Calculated properties

the cesium molybdenum sodium fluoride Cs2MoNaF6 in Fm-3m, #225 was studied in DFT-r2SCAN, where its ν (Hill average) equals 0.279, its polycrystalline longitudinal sound velocity equals 3.842 km/s, its transverse elastic wave velocity in the polycrystal equals 2.128 km/s and its Debye temperature from elastic constants equals 273.3 K.
the La-In compound LaIn3 in Pm-3m, #221 was studied in DFT-PBEsol, where its ν (Hill average) equals 0.264, its polycrystalline longitudinal sound velocity equals 3.676 km/s, its transverse elastic wave velocity in the polycrystal equals 2.081 km/s and its Debye temperature from elastic constants equals 233.0 K. Experimentally, it has a Debye temperature of 170 K (AuCu3 type, calorimetric, specific heat).
cubic GaAs was studied in DFT (LDA), where its ν (Hill average) equals 0.241, its empirically predicted hardness H_V equals 6.931 GPa, its polycrystalline longitudinal sound velocity equals 4.989 km/s, its transverse elastic wave velocity in the polycrystal equals 2.914 km/s and its Debye temperature from elastic constants equals 342.3 K. Experiment gives GaAs (F-43m) a Poisson's ratio of 0.24, a Knoop hardness of 750 kgf/mm² (50 g load), a longitudinal speed of sound of 5.2 km/s (cubic), a transverse speed of sound of 3.35 km/s (300 K) and a Debye temperature of 344 K (zincblende, 300 K).
AuCu3-type YIn3 in Pm-3m, #221 was studied in DFT-PBE, where its ν (Hill average) equals 0.303, its polycrystalline longitudinal sound velocity equals 3.480 km/s, its transverse elastic wave velocity in the polycrystal equals 1.852 km/s and its Debye temperature from elastic constants equals 209.8 K.
rock-salt YAs in Fm-3m, #225 was studied in AM05, where its ν (Hill average) equals 0.227, its polycrystalline longitudinal sound velocity equals 5.272 km/s, its transverse elastic wave velocity in the polycrystal equals 3.133 km/s and its Debye temperature from elastic constants equals 358.6 K.
Within DFT (LDA), Na3AsS4 in I-43m, #217 is found to have a ν (Hill average) of 0.328, a polycrystalline longitudinal sound velocity of 4.135 km/s, a transverse elastic wave velocity in the polycrystal of 2.092 km/s and a Debye temperature from elastic constants of 256.1 K.
Within DFT-PBE, zinc-blende MgO is found to have a ν (Hill average) of 0.320, a polycrystalline longitudinal sound velocity of 8.088 km/s, a transverse elastic wave velocity in the polycrystal of 4.162 km/s and a Debye temperature from elastic constants of 601.4 K. In the lab, MgO (Fm-3m) shows a Debye temperature of 942 K (from elastic constants, from Voigt-Reuss-Hill speeds of measured elastic constants). In the lab, MgO (cubic, Fm-3m) shows a Poisson's ratio of 0.18. In the lab, MgO (rock salt, Fm-3m) shows a longitudinal speed of sound of 9.67 km/s (300 K, Hill average of single-crystal constants, ultrasonic pulse) and a transverse speed of sound of 6.014 km/s (300 K, Hill average of single-crystal constants, ultrasonic pulse).
Within DFT-PBEsol, the sodium oxide Na2O in Fm-3m, #225 is found to have a ν (Hill average) of 0.229, a polycrystalline longitudinal sound velocity of 6.123 km/s, a transverse elastic wave velocity in the polycrystal of 3.630 km/s and a Debye temperature from elastic constants of 495.6 K.
ZnTe in F-43m was studied in DFT-r2SCAN, where its ν (Hill average) equals 0.280, its polycrystalline longitudinal sound velocity equals 3.868 km/s, its transverse elastic wave velocity in the polycrystal equals 2.139 km/s and its Debye temperature from elastic constants equals 233.0 K. Experimentally, ZnTe (F-43m) has a Poisson's ratio of 0.31, a longitudinal speed of sound of 3.8 km/s (298 K) and a Debye temperature of 223 K.
Within DFT-PBE, zinc-blende CdTe in F-43m is found to have a ν (Hill average) of 0.331, a polycrystalline longitudinal sound velocity of 3.120 km/s, a transverse elastic wave velocity in the polycrystal of 1.567 km/s and a Debye temperature from elastic constants of 158.0 K. In experiments on it, the Poisson's ratio is 0.4, the longitudinal speed of sound is 3.4 km/s (zincblende, 300 K), the transverse speed of sound is 1.7 km/s (zincblende, 300 K) and the Debye temperature is 162.7 K (single crystal, from elastic constants).
pyrite-type CdS2 in Pa-3, #205 was studied in DFT-PBEsol, where its ν (Hill average) equals 0.343, its polycrystalline longitudinal sound velocity equals 4.785 km/s, its transverse elastic wave velocity in the polycrystal equals 2.339 km/s and its Debye temperature from elastic constants equals 286.2 K.
Within r²SCAN+SOC, rock-salt InN in Fm-3m is found to have a ν (Hill average) of 0.255, a polycrystalline longitudinal sound velocity of 6.318 km/s, a transverse elastic wave velocity in the polycrystal of 3.622 km/s and a Debye temperature from elastic constants of 514.6 K. Measurements on InN (P63mc) find a Debye temperature of 674 K (300 K).
Within DFT-PBE, MgTe in F-43m is found to have a ν (Hill average) of 0.337, a polycrystalline longitudinal sound velocity of 3.725 km/s, a transverse elastic wave velocity in the polycrystal of 1.848 km/s and a Debye temperature from elastic constants of 189.8 K.
Within DFT-r2SCAN, cubic SrZrO3 in Pm-3m is found to have a ν (Hill average) of 0.254, a polycrystalline longitudinal sound velocity of 7.513 km/s, a transverse elastic wave velocity in the polycrystal of 4.312 km/s and a Debye temperature from elastic constants of 587.5 K. Experimentally, SrZrO3 (Pnma) has a Poisson's ratio of 0.25.
the Zr-Cd compound ZrCd2 in Fd-3m, #227 was studied in DFT-PBEsol, where its ν (Hill average) equals 0.294, its polycrystalline longitudinal sound velocity equals 4.413 km/s, its transverse elastic wave velocity in the polycrystal equals 2.384 km/s and its Debye temperature from elastic constants equals 289.2 K.
the Y-Zn compound YZn in Pm-3m, #221 (at the lattice parameters of LaZn) was studied in DFT-PBE, where its ν (Hill average) equals 0.196, its polycrystalline longitudinal sound velocity equals 3.700 km/s, its transverse elastic wave velocity in the polycrystal equals 2.276 km/s and its Debye temperature from elastic constants equals 250.6 K. In experiments on unstrained YZn (Pm-3m), the Debye temperature is 306.8 K (single crystal, from elastic constants, single-crystal elastic constants).